{"compound": "rhombohedral Ti2Pt2GePb", "space_group": "R3m", "method": "r2SCAN", "volume [Å³/atom]": 19.1}
{"compound": "3R-WS2", "system": "ε_biax = +3% in the (0001) plane", "method": "PET-OMat-S+D3(BJ) (machine-learned potential)", "volume [Å³/atom]": 18.4, "observed": "unstrained WS2 (R3m): volume 17.74 Å³/atom (diffraction)"}